Task: estimate the HSE result for CaSnSiO5 in C2/c.
Answer: computed least direct gap 5.43 eV, computed band gap with spin-orbit coupling 5.34 eV and computed least direct gap with spin-orbit coupling 5.43 eV

Task: estimate the r²SCAN+rVV10 result for FrGdZnS3 in Cmcm.
Answer: computed least direct gap 3.08 eV and computed band gap with spin-orbit coupling 3.00 eV

Q: What does HSE give for Y2Si3O3N4 in P-421m?
A: The computed least direct gap is 4.79 eV and the computed band gap with spin-orbit coupling is 4.10 eV.

Q: What does HSE give for K2Zn3S4 in Ibam?
A: The computed least direct gap is 3.81 eV and the computed band gap with spin-orbit coupling is 3.76 eV.
Experiment gives K2Zn3S4 (P2/c) a band gap of 3.7 eV (powder, diffuse reflectance).

Q: What does HSE give for CoAuO2 in P6_3/mmc?
A: The computed least direct gap is 2.32 eV, the computed band gap with spin-orbit coupling is 1.28 eV and the computed least direct gap with spin-orbit coupling is 2.15 eV.

Q: What does r²SCAN+rVV10 give for C14H13NO4 in Pc?
A: The computed least direct gap is 2.88 eV.

Task: estimate the HSE result for C14H10Cl2O2 in P-1.
Answer: computed least direct gap 4.50 eV and computed band gap with spin-orbit coupling 4.49 eV

Task: estimate the HSE result for CIF3 in Cmce.
Answer: computed least direct gap 4.73 eV, computed band gap with spin-orbit coupling 4.37 eV and computed least direct gap with spin-orbit coupling 4.53 eV

Q: What does HSE give for CsGeI3 in R3m?
A: The computed least direct gap is 1.09 eV, the computed band gap with spin-orbit coupling is 0.98 eV and the computed least direct gap with spin-orbit coupling is 0.98 eV.
Experimentally, it has a band gap of 1.63 eV and a band gap of 1.6 eV.

Q: What does HSE give for CsGdS2 in P6_3/mmc?
A: The computed least direct gap is 3.12 eV.

Task: estimate the r²SCAN result for LaAgZnF6 in P42nm.
Answer: computed least direct gap 3.24 eV

Q: What does HSE give for NaLiMgCl4 in Imma?
A: The computed least direct gap is 6.56 eV and the computed band gap with spin-orbit coupling is 6.53 eV.

Q: What does HSE give for AgMnScCl6 in P-31c?
A: The computed least direct gap is 4.11 eV.

Q: What does HSE give for Rb3CaSn2Cl9 in P-3m1?
A: The computed least direct gap is 3.08 eV, the computed band gap with spin-orbit coupling is 2.89 eV and the computed least direct gap with spin-orbit coupling is 2.89 eV.

Task: estimate the HSE result for Chevrel-phase SrMo6S8.
Answer: computed least direct gap 0.31 eV

Task: estimate the r²SCAN+rVV10 result for Tl2TeI2Br4 in I4/m.
Answer: computed least direct gap 2.22 eV and computed band gap with spin-orbit coupling 1.82 eV

Q: What does HSE give for Cs3Bi2ScS6 in C2/m?
A: The computed least direct gap is 2.50 eV, the computed band gap with spin-orbit coupling is 1.95 eV and the computed least direct gap with spin-orbit coupling is 1.97 eV.

Q: What does HSE give for Li10N3Br in P-6m2?
A: The computed least direct gap is 2.80 eV and the computed band gap with spin-orbit coupling is 2.48 eV.

Q: What does r²SCAN+rVV10 give for LiGeBr3 in R3c?
A: The computed least direct gap is 3.04 eV.

Task: estimate the HSE result for MnWO4 in P2/c.
Answer: computed least direct gap 3.47 eV and computed band gap with spin-orbit coupling 3.33 eV

Task: estimate the HSE result for LaBi2O4I in P4/mmm.
Answer: computed least direct gap 2.43 eV, computed band gap with spin-orbit coupling 1.58 eV and computed least direct gap with spin-orbit coupling 1.76 eV

Task: estimate the r²SCAN+rVV10 result for C14H8Br2 in C2/c.
Answer: computed least direct gap 2.99 eV

Q: What does HSE give for LiPdPaTe3 in P2_1/m?
A: The computed least direct gap is 0.95 eV, the computed band gap with spin-orbit coupling is 0.53 eV and the computed least direct gap with spin-orbit coupling is 0.89 eV.

Task: estimate the HSE result for NaCdPS4 in I-4.
Answer: computed least direct gap 4.36 eV and computed band gap with spin-orbit coupling 4.01 eV

Task: estimate the HSE result for NaMoO2(PO4) in P2_1/c.
Answer: computed least direct gap 4.24 eV and computed band gap with spin-orbit coupling 4.17 eV

Task: estimate the HSE result for BeSe in P42/mnm.
Answer: computed least direct gap 4.28 eV, computed band gap with spin-orbit coupling 3.60 eV and computed least direct gap with spin-orbit coupling 4.13 eV
Measurements on BeSe (F-43m) find a band gap of 4.2 eV. Measurements on BeSe (zincblende, F-43m) find a smallest direct gap of 5.5 eV (direct gap at zone centre).

Task: estimate the HSE result for Cs2RbCeCl6 in Fm-3m.
Answer: computed least direct gap 4.52 eV

Q: What does HSE give for GaAsO3 in Pcca?
A: The computed least direct gap is 3.25 eV and the computed band gap with spin-orbit coupling is 3.24 eV.

Q: What does HSE give for MgCdSe2 in Pmc21?
A: The computed least direct gap is 2.57 eV, the computed band gap with spin-orbit coupling is 2.45 eV and the computed least direct gap with spin-orbit coupling is 2.45 eV.

Task: estimate the HSE result for MnTi2S6 in C2/m.
Answer: computed least direct gap 0.67 eV

Task: estimate the HSE result for CsAgZrS3 in P2_1/m.
Answer: computed least direct gap 1.77 eV and computed band gap with spin-orbit coupling 1.66 eV

Q: What does HSE give for alpha-MnTe in P6_3/mmc?
A: The computed least direct gap is 2.17 eV and the computed band gap with spin-orbit coupling is 1.09 eV.
Experimentally, MnTe (P63/mmc) has a smallest direct gap of 1.3 eV (NiAs type, approximate) and a band gap of 1.27 eV (NiAs type).